DFT results

Crystal, Symmetry, System, Functional, Remark, Result, experimental value
Cd3HgS4, "P3m1, #156", +1% uniaxial strain along [11-20], Stillinger-Weber (force field), -, volume 25.0 Å3/atom, -
ScB3N4, "P3m1, #156", -, GGA-PBEsol, without LO-TO splitting, highest Γ-point phonon frequency 1133 cm⁻¹, -
NiBr2, "P-3m1, #164", started as octahedral (1T), r²SCAN, doubtful: it includes the strain energy of another functional's geometry, energy difference ΔE with respect to the P42/mnm phase -318.9 meV/atom, -
KBiHf2O6, "Amm2, #38", -, GGA-PBEsol, -, hole effective mass (harmonic mean over directions) 1.711 m0, -
SiWO5, Amm2, -, GGA-PBE, doubtful: it includes the strain energy of another functional's geometry, E_form -2.00 eV atom⁻¹, -
K3AgCr2O8, "P-3m1, #164", -, GGA-PBE, doubtful, effective mass of electrons 3.08 m0, -
CuAlSiSe4, "I-4, #82", +3% biaxial strain in the (001) plane, PET-OMat-S (machine-learned potential), -, volume 24.0 Å3/atom, -
Bi2O2Se, "I4/mmm, #139", +0.8% biaxial strain in the (001) plane, GGA-PBEsol, -, calculated min. direct gap 1.329 eV, -
Hf2TiN3, "P-3m1, #164", -, PET-MAD-S 1.6 (machine-learned potential), -, volume 11.0 Å3/atom, -
Cs3YbF6, "Fm-3m, #225", -, SevenNet-0 (machine-learned potential), without LO-TO splitting, highest Γ-point phonon frequency 375 cm⁻¹, -
InAs, "Pa-3, #205", -, DFT-LDA, -, volume 24.7 Å3/atom, InAs (F-43m): volume = 27.79 Å³/atom (diffraction)
RuCoCuAl3, "Amm2, #38", -, AM05, -, DOS within ~0.2 eV of E_F 0.476 states/eV per atom; spin polarisation near the Fermi level -8.15 %; highest spin magnetic moment among all atomic sites 0.303 μB, -